C10H5Cl2NO2 (P-1): calculated and measured properties

Volume. In the lab it is 11.82 Å³/atom (173 K, diffraction). Calculations give 11.76 Å³/atom with HSE06+D3, 11.03 Å³/atom with r2SCAN+rVV10, 11.18 Å³/atom with rVV10, 11.24 Å³/atom with PET-OMat-S+D3(BJ) (machine-learned potential) and 11.2 Å³/atom with r2SCAN+D3(BJ).